DFT results

orthorhombic Ca₂SiO₄ (space group #74)
functional: Boltzmann equation in r2SCAN
proportion of the phonon thermal conductivity due to interband tunnelling at 300 K in r2SCAN: 10.77 %
κph anisotropy ratio (max/min, 300 K, r2SCAN-BTE): 1.51
lattice contribution to the thermal conductivity along the least conducting axis at 300 K, calculated by solving the BTE with the r²SCAN functional: 5.19 W/m-K
mean phonon Γ/ω (r2SCAN, 300 K): 1.7 %
r2SCAN BTE lattice thermal conductivity at 300 K, averaged over x, y and z: 6.26 W/m-K

Zn2ScSbO6 (space group R3)
functional: Boltzmann equation in r2SCAN
proportion of the phonon thermal conductivity due to interband tunnelling at 300 K in r2SCAN: 9.45 %
κph anisotropy ratio (max/min, 300 K, r2SCAN-BTE): 1.03
lattice contribution to the thermal conductivity along the least conducting axis at 300 K, calculated by solving the BTE with the r²SCAN functional: 4.57 W/m-K
mean phonon Γ/ω (r2SCAN, 300 K): 2.7 %
r2SCAN BTE lattice thermal conductivity at 300 K, averaged over x, y and z: 4.67 W/m-K

BiScO4 (space group P2/c)
functional: Boltzmann equation in r2SCAN
proportion of the phonon thermal conductivity due to interband tunnelling at 300 K in r2SCAN: 2.51 %
κph anisotropy ratio (max/min, 300 K, r2SCAN-BTE): 1.23
lattice contribution to the thermal conductivity along the least conducting axis at 300 K, calculated by solving the BTE with the r²SCAN functional: 10.10 W/m-K
mean phonon Γ/ω (r2SCAN, 300 K): 1.3 %
r2SCAN BTE lattice thermal conductivity at 300 K, averaged over x, y and z: 11.35 W/m-K

orthorhombic Sc₂SeS₂ (space group #71)
functional: Boltzmann equation in r2SCAN
proportion of the phonon thermal conductivity due to interband tunnelling at 300 K in r2SCAN: 1.46 %
κph anisotropy ratio (max/min, 300 K, r2SCAN-BTE): 1.73
lattice contribution to the thermal conductivity along the least conducting axis at 300 K, calculated by solving the BTE with the r²SCAN functional: 7.43 W/m-K
mean phonon Γ/ω (r2SCAN, 300 K): 1.4 %
r2SCAN BTE lattice thermal conductivity at 300 K, averaged over x, y and z: 9.99 W/m-K

Cu2MgSiTe4 (space group I-42m)
functional: Boltzmann equation in r2SCAN
proportion of the phonon thermal conductivity due to interband tunnelling at 300 K in r2SCAN: 1.11 %
κph anisotropy ratio (max/min, 300 K, r2SCAN-BTE): 1.27
lattice contribution to the thermal conductivity along the least conducting axis at 300 K, calculated by solving the BTE with the r²SCAN functional: 5.23 W/m-K
mean phonon Γ/ω (r2SCAN, 300 K): 1.2 %
r2SCAN BTE lattice thermal conductivity at 300 K, averaged over x, y and z: 6.15 W/m-K

matlockite-type BaIF
functional: Boltzmann equation in r2SCAN
proportion of the phonon thermal conductivity due to interband tunnelling at 300 K in r2SCAN: 6.32 %
κph anisotropy ratio (max/min, 300 K, r2SCAN-BTE): 1.88
lattice contribution to the thermal conductivity along the least conducting axis at 300 K, calculated by solving the BTE with the r²SCAN functional: 1.03 W/m-K
mean phonon Γ/ω (r2SCAN, 300 K): 3.8 %
r2SCAN BTE lattice thermal conductivity at 300 K, averaged over x, y and z: 1.63 W/m-K

rhombohedral Ca₃UO₆ (space group #148)
functional: Boltzmann equation in r2SCAN
proportion of the phonon thermal conductivity due to interband tunnelling at 300 K in r2SCAN: 6.84 %
κph anisotropy ratio (max/min, 300 K, r2SCAN-BTE): 1.05
lattice contribution to the thermal conductivity along the least conducting axis at 300 K, calculated by solving the BTE with the r²SCAN functional: 6.00 W/m-K
mean phonon Γ/ω (r2SCAN, 300 K): 1.6 %
r2SCAN BTE lattice thermal conductivity at 300 K, averaged over x, y and z: 6.20 W/m-K

smithsonite (ZnCO3) (space group R-3c)
functional: Boltzmann equation in r2SCAN
proportion of the phonon thermal conductivity due to interband tunnelling at 300 K in r2SCAN: 6.62 %
κph anisotropy ratio (max/min, 300 K, r2SCAN-BTE): 1.06
lattice contribution to the thermal conductivity along the least conducting axis at 300 K, calculated by solving the BTE with the r²SCAN functional: 5.16 W/m-K
mean phonon Γ/ω (r2SCAN, 300 K): 2.3 %
r2SCAN BTE lattice thermal conductivity at 300 K, averaged over x, y and z: 5.27 W/m-K
observed: thermal conductivity = 3.47 W/(m K) (polycrystal, 308 K, Birch-type apparatus on machined disks)

Y2MnFeO6 (space group P21/c)
functional: Boltzmann equation in r2SCAN
proportion of the phonon thermal conductivity due to interband tunnelling at 300 K in r2SCAN: 16.38 %
mean phonon Γ/ω (r2SCAN, 300 K): 3.1 %

orthorhombic ZnPt₃O₆ (space group #65)
functional: Boltzmann equation in r2SCAN
proportion of the phonon thermal conductivity due to interband tunnelling at 300 K in r2SCAN: 1.01 %
κph anisotropy ratio (max/min, 300 K, r2SCAN-BTE): 1.67
lattice contribution to the thermal conductivity along the least conducting axis at 300 K, calculated by solving the BTE with the r²SCAN functional: 16.53 W/m-K
mean phonon Γ/ω (r2SCAN, 300 K): 1.2 %
r2SCAN BTE lattice thermal conductivity at 300 K, averaged over x, y and z: 21.98 W/m-K

wurtzite-derived MgGeN₂
functional: Boltzmann equation in r2SCAN
proportion of the phonon thermal conductivity due to interband tunnelling at 300 K in r2SCAN: 0.40 %
κph anisotropy ratio (max/min, 300 K, r2SCAN-BTE): 1.08
lattice contribution to the thermal conductivity along the least conducting axis at 300 K, calculated by solving the BTE with the r²SCAN functional: 62.58 W/m-K
mean phonon Γ/ω (r2SCAN, 300 K): 0.4 %
r2SCAN BTE lattice thermal conductivity at 300 K, averaged over x, y and z: 65.40 W/m-K

ScCrO3 (space group Pnma)
functional: Boltzmann equation in r2SCAN
proportion of the phonon thermal conductivity due to interband tunnelling at 300 K in r2SCAN: 10.58 %
mean phonon Γ/ω (r2SCAN, 300 K): 2.1 %